Computed values

With WC, we obtain for CdGeO3 (space group R-3c) an average volume per atom of 10.6 A^3/atom. As measured, CdGeO3 (C2/c) has a volume of 12.98 Å³/atom (diffraction).